First-principles data

cubic NiPS (P2₁3, cubic) / PBE / average volume per atom 14.3 Å^3/atom [measured: volume = 14.16 Å³/atom (diffraction)]
cubic Li₆Mg₆Ge₄Se₁₃ (I4̄3m, cubic) / r2SCAN+rVV10 / average volume per atom 24.6 Å^3/atom